First-principles data

formula; symmetry; functional; remark; result; experimental value
Bi2Mo3O12; P21/c; SCAN; -; "lattice constant a 7.689 Å; lattice constant b 11.427 Å; lattice constant c 11.877 Å; cell angle β 114.51 degrees"; -
monoclinic KClO3; -; HSE; -; "lattice constant a 4.691 Å; lattice constant b 5.671 Å; lattice constant c 7.255 Å; cell angle β 109.69 degrees"; a = 4.657, b = 5.591, c = 7.099 Å (single crystal, single-crystal X-ray diffraction, on the paper's own axes)
Na2B8O13; P2_1/c, monoclinic; GGA-PBE; -; "lattice constant a 8.644 Å; lattice constant b 18.086 Å; lattice constant c 6.636 Å; cell angle β 93.98 degrees"; -
OsO4; C2/c; revTPSS; -; "lattice constant a 10.426 Å; lattice constant b 5.518 Å; lattice constant c 10.033 Å; cell angle β 116.74 degrees"; -
Ti3O7H2; C2/m, monoclinic; revTPSS; -; "lattice constant a 16.344 Å; lattice constant b 3.768 Å; lattice constant c 9.426 Å; cell angle β 99.58 degrees"; -
baryte (BaSO4); -; vdW-DF3-opt2; -; "lattice constant a 8.864 Å; lattice constant b 5.428 Å; lattice constant c 7.144 Å"; a = 8.886, b = 5.455, c = 7.16 Å (single crystal, 300 K, single-crystal X-ray diffraction, on the paper's own axes)
Pb5Ge3O11; P3, trigonal; GGA-PBEsol; -; "lattice constant a 10.247 Å; lattice constant c 10.693 Å"; a = 10.19, c = 10.624 Å (ferroelectric, trigonal P3)
orthorhombic MnGdO3; -; r²SCAN+D4; -; "lattice constant a 5.813 Å; lattice constant b 7.440 Å; lattice constant c 5.317 Å"; a = 5.318, b = 5.866, c = 7.431 Å (orthorhombic distorted perovskite (Pbnm), single crystal, Pbnm setting, on the paper's own axes)
tetragonal SrC2; I4/mmm; HSE; -; "lattice constant a 4.108 Å; lattice constant c 6.788 Å"; a = 4.12, c = 6.69 Å (C11)
B2 RhSc; Pm-3m, cubic; rev-vdW-DF2; -; lattice constant a 3.204 Å; a = 3.206 Å (experimental lattice constant quoted from earlier work)
Na2Mg(CO3)2; R-3; MS2; -; "lattice constant a 4.919 Å; lattice constant c 16.306 Å"; a = 4.946, c = 16.422 Å (diffraction)
RhGe; Pnma, orthorhombic; AM05; -; "lattice constant a 5.664 Å; lattice constant b 3.223 Å; lattice constant c 6.447 Å"; a = 5.7, b = 3.25, c = 6.48 Å (diffraction, on the paper's own axes)
filled skutterudite Ru4CeP12; -; r²SCAN+rVV10; -; lattice constant a 8.048 Å; a = 8.042 Å (polycrystal, X-ray diffraction)
PrAs; Fm-3m; BEEF-vdW; -; lattice constant a 6.110 Å; a = 6.01 Å (NaCl type, 298 K)
CuRb2Cl4; Cmce, orthorhombic; optB86b-vdW; -; "lattice constant a 15.687 Å; lattice constant b 7.019 Å; lattice constant c 7.019 Å"; a = 15.534, b = 7.197, c = 7.187 Å (diffraction, on the paper's own axes)
rocksalt GdN; -; rVV10; -; lattice constant a 5.012 Å; a = 4.97 Å (fcc)
cubic BaF2; Fm-3m, cubic; r²SCAN; -; lattice constant a 6.226 Å; a = 6.2 Å (cF12)
alpha-MnS; Fm-3m, cubic; PBE+D3; D3 may have made this false; lattice constant a 5.040 Å; a = 5.22 Å (α, cF8)
rock-salt LiBr; Fm-3m; revPBE+D3; -; lattice constant a 5.340 Å; a = 5.49 Å (NaCl structure, x-ray diffraction)
BiVO2(SeO3)2; P21/c; r²SCAN+rVV10; -; "lattice constant a 6.758 Å; lattice constant b 7.100 Å; lattice constant c 27.063 Å; cell angle β 90.49 degrees"; -
BiTeCl; P6_3mc, hexagonal; r²SCAN; -; "lattice constant a 4.286 Å; lattice constant c 13.046 Å"; a = 4.245, c = 12.399 Å (hexagonal layered low-pressure phase, single crystal, single-crystal XRD)
BiTl2P2S7; C2/c, monoclinic; vdW-DF-cx; -; "lattice constant a 22.937 Å; lattice constant b 6.659 Å; lattice constant c 18.333 Å; cell angle β 121.26 degrees"; -
AuCu3-type Pt3Y; -; GGA-PBEsol; -; lattice constant a 4.063 Å; a = 4.069 Å (diffraction)
L21-AlTiNi2; -; GGA-PBEsol; -; lattice constant a 5.830 Å; a = 5.85 Å (L2_1 (Heusler))
La2O2Te; I4/mmm, tetragonal; vdW-DF3-opt2; -; "lattice constant a 4.109 Å; lattice constant c 12.991 Å"; a = 4.113, c = 13.08 Å (diffraction)
calcite-type FeBO3; -; HSEsol; -; "lattice constant a 4.591 Å; lattice constant c 14.350 Å"; a = 4.626, c = 14.493 Å (diffraction)
CrAs; Pnma, orthorhombic; optB86b-vdW; -; "lattice constant a 5.509 Å; lattice constant b 3.598 Å; lattice constant c 6.080 Å"; a = 5.652, b = 3.465, c = 6.209 Å (powder X-ray diffraction, on the paper's own axes)
orthorhombic GeS2; Fdd2, orthorhombic; r²SCAN+rVV10; -; "lattice constant a 11.761 Å; lattice constant b 22.524 Å; lattice constant c 6.886 Å"; a = 11.66, b = 22.34, c = 6.86 Å (diffraction, on the paper's own axes)
RuSe2; Pa-3, cubic; PBE0; -; lattice constant a 5.935 Å; a = 5.92 Å (C2 (pyrite type))
wurtzite AlN; P6_3mc, hexagonal; r²SCAN; -; "lattice constant a 3.107 Å; lattice constant c 4.978 Å"; a = 3.111, c = 4.979 Å (wurtzite)
W2BiEuO9; Pnma, orthorhombic; revPBE+D3; -; "lattice constant a 32.637 Å; lattice constant b 5.693 Å; lattice constant c 4.002 Å"; a = 32.295, b = 5.652, c = 3.985 Å (293 K, diffraction, on the paper's own axes)
claudetite (As2O3); -; B3LYP; it relaxed far from the starting structure; "lattice constant a 4.726 Å; lattice constant b 19.289 Å; lattice constant c 7.213 Å; cell angle β 127.42 degrees"; a = 4.546, b = 13.001 Å (X-ray diffraction, on the paper's own axes)